DFT results

## B1 sodium iodide, (001) in-plane biaxial strain of +2.4%
PBE results
volume: 36 Å³ per atom
experiment: unstrained NaI (Fm-3m): volume 33.90 Å³/atom (diffraction)